{"formula": "cubic Laves phase lanthanum dialuminide", "xc": "LDA", "volume [Å³/atom]": 21}
{"formula": "TaTi3Si2Ge2", "sg": "Pmmm, No. 47", "case": "biaxial ε∥ = -4.5%, (100) plane", "xc": "PBE", "energy relative to the unstrained cell [meV/atom]": 41.08, "mean in-plane stress, positive in tension [GPa]": -9.113}
{"formula": "AlGa4BN6", "sg": "P3m1, No. 156", "xc": "PBEsol", "density [g/cm³]": 5.365, "mean distance to the nearest neighbour [Å]": 1.836, "lattice constant a [Å]": 3.081, "lattice constant c [Å]": 15.09, "mean distance from the Al site to its 4 nearest neighbours [Å]": 1.890}
{"formula": "Co2GeSi", "sg": "P21", "case": "+0.75% shear strain between [010] and [001]", "xc": "PBEsol", "mean distance to the nearest neighbour [Å]": 2.320, "shortest distance from Ge to its first shell of neighbours [Å]": 2.341, "longest distance from Ge to its first shell of neighbours [Å]": 2.813}
{"formula": "ScTaNb2Mn2", "sg": "Imm2", "case": "-3% biaxial strain in the (001) plane", "xc": "RPBE", "density of states within about 0.2 eV of the Fermi level [states/eV per atom]": 0.678}
{"formula": "antiperovskite Co3AlC", "xc": "WC", "volume [Å³/atom]": 10}
{"formula": "AlB3N4", "sg": "Imm2, No. 44", "xc": "PBE+D3(BJ)", "remark": "doubtful", "hole mass (harmonic mean over directions) [m_e]": 1.119}
{"formula": "ZrTiPdSi3", "sg": "Amm2", "xc": "PBEsol", "density [g/cm³]": 5.832, "mean distance to the nearest neighbour [Å]": 2.604, "lattice constant a [Å]": 3.750, "lattice constant b [Å]": 3.727, "lattice constant c [Å]": 13.44, "mean distance from the Pd site to its 12 nearest neighbours [Å]": 2.759}
{"formula": "delafossite CuGaO2", "sg": "R-3m", "xc": "PBEsol", "volume [Å³/atom]": 11, "measured": "volume = 11.32 Å³/atom (diffraction)"}
{"formula": "Na2TiO3", "sg": "Immm, No. 71", "xc": "PBEsol", "shear modulus (Hill average) [GPa]": 81.55, "Young's modulus (Hill average) [GPa]": 197.2, "Poisson's ratio (Hill average)": 0.209, "longitudinal speed of sound in a polycrystal [km/s]": 7.726, "transverse speed of sound in a polycrystal [km/s]": 4.687}
{"formula": "galena (lead sulfide)", "sg": "Fm-3m, No. 225", "case": "biaxial ε∥ = +1%, (001) plane", "xc": "RPBE", "volume [Å³/atom]": 29, "measured": "unstrained PbS (Fm-3m): volume = 25.86 Å³/atom (120 K, diffraction)"}
{"formula": "MgLa2CrO6", "sg": "P-1", "xc": "PBE+U", "net magnetic moment [μB/atom]": 0.2}